In₂GaSe₃ (No. 12) / LDA / compression modulus 33 GPa
cubic SrHfO₃ / GW (G₀W₀@LDA) / calculated direct band gap 6.061 eV; vs experiment: SrHfO3 (Pnma): band gap = 6.1 eV (film, spectroscopic ellipsometry)
Cd2HgZnTe4 (P3m1), P3m1 order with 10% unlike pairs / GGA-PBEsol / energy per atom referenced to the P3m1-ordered phase with 20% unlike pairs -0.298 meV/atom
InScO₃ (No. 194), (0001) in-plane biaxial strain of -1% / GGA-PBEsol / average volume per atom 12.5 Å3/atom
FeCoNi (No. 156), uniaxial strain ∥ [0001]: +3% / GGA-PBEsol / unit-cell parameter a 2.442 Å / unit cell dimension c 6.280 Å / density 8.881 g/cm³ / mean nearest-neighbour distance 2.442 Å / smallest first-neighbour distance of nickel 2.442 Å / distance from Ni to its farthest first-shell neighbor 2.522 Å
Na₂MnGeS₄ (No. 121), (110) in-plane biaxial strain of -1.2% / LDA / net magnetization 0.00 μB/atom
Ta3Nb2C5 (R-3m), -0.5% biaxial strain in the (0001) plane / GGA-PBEsol / lattice strain perpendicular to the (0001) planes 0.365 %
ordered Ga₀.₅Al₀.₅P (No. 26), uniaxial strain ∥ [001]: +2.4% / GGA-PBEsol / static dielectric constant ε0 11.7